At the PET-OMat-S (machine-learned potential) level, cubic lead zirconate shows a volume of 14.7 Å³ per atom. Measurements on PbZrO3 (Pbam) find a volume of 14.27 Å³/atom (100 K, diffraction).